DFT results

Crystal & Symmetry & Functional & V/N [Å³ per atom] & expt. \\
\hline
monoclinic ordered Ba$_{1.5}$Ca$_{0.5}$PdO$_{3}$ & #5 & vdW-DF-cx & 16 & - \\
triclinic Ba$_{2}$Cu$_{2}$SSe$_{2}$ & #2 & r²SCAN & 24 & - \\
orthorhombic AuCu$_{2}$Mg & #22 & PET-MAD-S 1.6 (machine-learned potential) & 14 & - \\
GaTaO4 & C2/m & HSE06 & 13 & - \\
tetragonal Nb$_{2}$Au$_{3}$ & #139 & GGA-PBEsol & 17 & - \\
φ-AgIn$_{2}$ & - & LDA & 21 & volume = 22.17 Å³/atom (diffraction) \\
monoclinic Nb$_{3}$Cr & #12 & r²SCAN & 16 & - \\
rhombohedral La$_{4}$Zn$_{3}$Ga & #166 & PET-OMat-S (machine-learned potential) & 27 & - \\
CoIn2 & Fddd & r²SCAN & 18 & volume = 18.46 Å³/atom (diffraction) \\
orthorhombic La$_{2}$NiS & #63 & GGA-PBEsol & 24 & - \\
CsCl-type LaIn & Pm-3m & LAK & 33 & - \\
monoclinic K$_{2}$CaSn$_{2}$S$_{4}$ & #12 & r²SCAN & 31 & - \\
orthorhombic Ca$_{2}$BiSbSe$_{4}$F$_{2}$ & #74 & rev-vdW-DF2 & 23 & - \\
monoclinic SrMg$_{3}$C$_{8}$ & #8 & HSE06 & 14 & - \\
double perovskite lanthanum cobalt manganite & #14 & r²SCAN & 12 & - \\
KNa3Ag2SbBi & Pm & SevenNet-l3i5 (machine-learned potential) & 30 & - \\
monoclinic In$_{2}$ZrF$_{6}$ & #12 & HSE06 & 21 & - \\
monoclinic Pd$_{2}$Cu$_{3}$Ag$_{2}$ & #8 & r²SCAN & 14 & - \\
triclinic LaNiCu$_{2}$ & #2 & r²SCAN+rVV10 & 17 & - \\
tetragonal Ti$_{3}$TaCu$_{2}$ & #123 & vdW-DF3-opt2 & 15 & - \\
SrNiAl2 & R3m & GGA-PBEsol & 22 & - \\
monoclinic CoIrGeSi$_{3}$ & #8 & r²SCAN+rVV10 & 14 & - \\
hexagonal LiC$_{6}$ & #191 & PET-OMat-S (machine-learned potential) & 9 & - \\
triclinic Zn$_{6}$SiGe$_{2}$O$_{12}$ & #1 & r²SCAN & 13 & - \\